First-principles data

According to PET-MAD-S 1.6 (machine-learned potential), FrCs3I4 (Cmmm) has a formation energy from the elements of -1.89 eV/atom.
At the r2SCAN+rVV10 level, rhombohedral ordered PbS$_{0.8}$Se$_{0.2}$ (No. 166) shows a formation energy from the elements of -0.72 eV/atom.
According to r²SCAN, La2Zn2Al4SiGe (Amm2) has a mass density of 5.216 g/cm^3, an avg. NN distance r$_{NN}$ of 2.648 Å, a cell length a of 6.014 Å, a b-axis length of 6.015 Å, a unit cell dimension c of 10.86 Å and a Si–neighbour distance averaged over the 5 closest atoms of 2.577 Å.
At the MACE-MPA-0 (machine-learned potential) level, orthorhombic NaLi$_{2}$S$_{9}$ (No. 44) (remark: doubtful: it relaxed to a cell whose proportions differ from the given one's by over 8%) shows a formation energy from the elements of -0.38 eV/atom.
According to HSE06, tetragonal Ca$_{2}$Zn (No. 140) (remark: doubtful) has a N(E) within ~0.4 eV of E$_{F}$ of 0.655 states/eV per atom.
According to LDA, monoclinic ScSbSe$_{3}$ (No. 11) has a theoretical energy band gap of 0.47 eV.
According to PBEsol, tetragonal Ba$_{2}$ZnAgN (No. 123) has a ρλ perpendicular to the c-axis of 19.14 10⁻¹⁶ Ω m², a product of resistivity and electron mean free path along the c direction of 9.001 10⁻¹⁶ Ω m², a ν$_{H}$ of 0.283, a polycrystalline longitudinal elastic wave velocity v$_{l}$ of 3.538 km/s, an isotropic aggregate V$_{S}$ of 1.948 km/s and an elastic-constant Debye temperature T$_{D}$ of 221.4 K.
According to HSE06, rhombohedral ordered Mg$_{0.4}$Cd$_{0.6}$Te (No. 160) has a theoretical energy band gap of 2.01 eV. As measured, Mg0.4Cd0.6Te (alloy, F-43m) has a band gap of 2.35 eV (film, 5 K).
At the PET-MAD-S 1.6 (machine-learned potential) level, Cd2Zn5S7 (R3m) shows a bulk modulus of 69 GPa.
At the r²SCAN level, CsRbTe (P4/nmm) (+3% biaxial strain in the (001) plane, other dimensions held) shows a theoretical energy band gap of 2.13 eV.
According to LDA, MnSn (P213) has a N(E) within ~0.2 eV of E$_{F}$ of 0.960 states/eV per atom, a degree of spin polarisation around E$_{F}$ of -45.67 % and a largest local magnetic moment (spin contribution) of 3.585 μB.
According to r2SCAN+D3(BJ)-ATM, tetragonal CsK$_{4}$CuO$_{2}$Se (No. 123) (+1.5% uniaxial deformation along [001]) has a theoretical energy band gap of 1.44 eV.
At the SCAN level, L10 FePt (P4/mmm) shows a volume per atom of 13.5 Å^3/atom. In experiments on it, the volume is 13.70 Å³/atom (diffraction).
According to TASK, tetragonal ordered Mg$_{0.5}$Cd$_{0.5}$Te (No. 115) (under biaxial strain of +1.5% in the (001) plane) has a theoretical smallest direct gap of 2.807 eV.
At the B3LYP level, rhombohedral ordered Sc$_{0.25}$In$_{0.25}$Al$_{0.5}$N (No. 160) shows a theoretical energy band gap of 3.14 eV.
At the r²SCAN level, orthorhombic Sc$_{2}$Se$_{3}$ (No. 62) (under biaxial strain of +3% in the (001) plane) shows a volume per atom of 21.9 Å^3/atom.
At the r2SCAN+rVV10 level, triclinic TlTeH (No. 2) (remark: doubtful: it relaxed to a cell whose proportions differ from the given one's by over 8%) shows a lowest ω$_{opt}$(Γ) (< 0 if imaginary) of 13.27 cm-1.
At the PBEsol level, rhombohedral Sr$_{2}$AgO$_{2}$I (No. 166) shows a volume per atom of 24.2 Å^3/atom.
According to PBEsol, TaWRu (Amm2) has a formation energy from the elements of -0.05 eV/atom.
At the LDA level, AuMgCu2 (P4/mmm) shows a N(E) within ~0.2 eV of E$_{F}$ of 0.293 states/eV per atom and a mean Fermi speed of 9.944 10⁵ m/s.
At the r²SCAN level, monoclinic GaAgTe$_{4}$ (No. 10) (under 1 GPa pressure) shows a cell length a of 5.402 Å, a b-axis length of 4.138 Å, a unit cell dimension c of 7.384 Å, a mass density of 6.925 g/cm^3, an avg. NN distance r$_{NN}$ of 2.785 Å and an avg. NN distance at the Ga site (6 neighbors) of 2.850 Å.
At the r²SCAN level, AgZnGaS3 (Cm) shows a volume per atom of 20.9 Å^3/atom.
At the PBEsol level, cubic CsNa$_{2}$As (No. 225) (remark: doubtful) shows a direction-averaged optical dielectric constant of 10.12 and a static refractive index n(0) averaged over directions of 3.182.
According to PBEsol, tetragonal NbPd$_{6}$Zn (No. 123) has a bulk modulus of 201 GPa.